First-principles data

- diamond cubic Si (space group Fd-3m): revPBE highest Γ-point phonon frequency including LO-TO splitting 500 cm^-1 [expt.: zone-centre LO phonon 520 cm⁻¹ (diamond, degenerate with TO, Raman)]
- zinc-blende ZnS: r2SCAN0 (remark: without LO-TO splitting) highest optical phonon frequency at Γ 279 cm^-1 [expt.: highest zone-centre phonon 276.9 cm⁻¹ (inelastic neutron scattering at room temperature)]
- I1 Sb1 Se1 (space group Pnma): HSE06+D3 (remark: the highest of several in any direction) long-wavelength LO phonon frequency ωLO 231 cm^-1
- lacunar spinel GaV4Se8 (space group F-43m): BLYP total magnetic moment per atom 0.38 μB per atom [expt.: GaV4Se8 (rhombohedral lacunar spinel, R3m): saturation moment per atom 0.06462 μB (single crystal, in a saturating field, SQUID magnetometry)]
- Fe1 Gd1 O3 (space group Pnma): r2SCANh bulk modulus B0 197 GPa [expt.: bulk modulus 182 GPa (Fe1 Gd1 O3-type perovskite, isothermal, from high-pressure compression)]
- cubic Mg2Si: revPBE highest Γ-point phonon frequency including LO-TO splitting 331 cm^-1, long-wavelength LO phonon frequency ωLO 331 cm^-1 [expt.: zone-centre LO phonon 350 cm⁻¹ (300 K, free-carrier Drude term subtracted, dispersive Fourier reflection spectroscopy)]
- Mn1 P1 S3 (space group C2/m): RPBE (remark: it relaxed far from the starting structure) unit cell dimension a 6.153 Å, b lattice parameter 10.656 Å, unit cell dimension c 8.561 Å, lattice angle β 105.22 ° [expt.: a = 6.05, b = 10.52, c = 6.8 Å (monoclinic layered, powder, 300 K, diffraction, on the paper's own axes)]
- Gd1 Rh2 Si2 (space group I4/mmm): HSE Debye temperature θD 464 K
- zircon-type HoVO4: PBE+U isotropic shear modulus 51.0 GPa, E_iso 136 GPa, isotropic Poisson's ratio 0.328, c11 234 GPa, c12 46.9 GPa, c13 84.3 GPa [expt.: C11 246.4 GPa]
- Ga1 S9 Sb1 Sm4 (space group Aea2), r2SCAN-optimized structure: HSE (remark: 4f levels left out) calculated band gap Eg 3.05 eV [expt.: band gap 2.23 eV (orthorhombic)]
- C1b MnNiSb: B3LYP unit cell dimension a 6.008 Å [expt.: a = 5.93 Å (half-Heusler)]
- downeyite (SeO2), r2SCAN+rVV10 optimized structure: diffusion Monte Carlo cohesion energy 3.29 eV per atom
- Heusler Pd2TiIn: LAK total magnetic moment per atom 0.00 μB per atom
- Be4 H2 O9 Si2 (space group Cmc21): vdW-DF-cx unit cell dimension a 8.717 Å, b lattice parameter 15.160 Å, unit cell dimension c 4.576 Å [expt.: a = 8.713, b = 15.268, c = 4.568 Å (diffraction, on the paper's own axes)]
- Ge3 O11 Pb5 (space group P3): AM05 bulk modulus B0 32 GPa [expt.: bulk modulus 39.51 GPa (trigonal, single crystal, 298 K, Hill average of single-crystal constants, adiabatic, ultrasonic pulse)]
- defect chalcopyrite HgIn2Te4 (space group I-4): PBE0 calculated band gap Eg 1.90 eV [expt.: band gap 0.86 eV (defect chalcopyrite (uncertain), 298 K)]
- eulytite (Bi4Si3O12): HSEsol calculated band gap Eg 5.36 eV [expt.: optical gap 4.35 eV (single crystal, transmission cut-off wavelength)]
- C15 TaCo2: PBE+D3 total magnetic moment per atom 0.20 μB per atom
- zinc-blende CuCl: revTPSS isotropic shear modulus 6.45 GPa, E_iso 18.6 GPa, isotropic Poisson's ratio 0.442, c11 59.4 GPa, c12 51.2 GPa, c13 51.2 GPa [expt.: shear modulus 8.9 GPa, Young's modulus 24.8 GPa, Poisson's ratio 0.396 (zincblende, Hill average from single-crystal stiffnesses, ultrasonic pulse), C11 45.4 GPa (sphalerite), C12 36.3 GPa (cubic, single crystal, 298 K)]
- Li2B4O7 (space group I41cd): BLYP ΔEf -2.54 eV per atom [expt.: formation enthalpy -3374.4 kJ/mol, or -2.6903 eV/atom (tetragonal, 298 K)]
- SmRh2 (space group Fd-3m): GGA-PBEsol unit cell dimension a 7.497 Å [expt.: a = 7.537 Å (powder X-ray diffraction at room temperature)]
- Ba1 I4 O12 Pd1 (space group P1), r2SCAN-optimized structure: mTASK calculated band gap Eg 2.73 eV [expt.: band gap 1.97 eV (UV-vis diffuse reflectance)]
- 3C-SiC (space group F-43m): revPBE+D3 longitudinal sound speed cl 12.1 km/s, S-wave velocity VS 7.67 km/s, Debye temperature θD 1147 K [expt.: longitudinal speed of sound 11.2 km/s (cubic), Debye temperature 1200 K (3C, 300 K); SiC (phase not stated): transverse speed of sound 7750 m/s (ceramic, ultrasonic pulse-echo)]
- rock-salt UO: GGA-PBE ΔEf -2.22 eV per atom
- Ba1 F4 Mn1 (space group Cmc21): r2SCANh isotropic shear modulus 24.2 GPa, E_iso 63.9 GPa, isotropic Poisson's ratio 0.320, c11 145 GPa, c12 40.9 GPa, c13 61.0 GPa
- rhombohedral Bi2Te3 (space group R-3m): B3LYP (remark: it relaxed far from the starting structure) atomic volume 51.4 Å³ per atom [expt.: volume 33.87 Å³/atom (diffraction)]
- fluorite-type LuH2 (space group Fm-3m): GGA-PBE ΔEf -0.66 eV per atom [expt.: formation enthalpy -208 kJ/mol]
- Ruddlesden-Popper Ba3Zr2S7 (space group P42/mnm): BEEF-vdW atomic volume 27.3 Å³ per atom [expt.: volume 26.32 Å³/atom (153 K, diffraction)]
- K2CuIn3Se6 (space group C2/c): vdW-DF3-opt2 ΔEf -0.73 eV per atom
- Co3Sn2S2 (space group R-3m): rev-vdW-DF2 atomic volume 15.5 Å³ per atom [expt.: volume 15.54 Å³/atom (diffraction)]
- CdIn2S4 (space group Fd-3m), on the r2SCAN structure: B3LYP calculated band gap Eg 2.41 eV [expt.: band gap 2.28 eV (300 K, indirect, absorption)]
- F4 Sn1 (space group I4/mmm): r2SCANh unit cell dimension a 4.062 Å, unit cell dimension c 7.849 Å [expt.: a = 4.048, c = 7.93 Å (F4 Sn1 type)]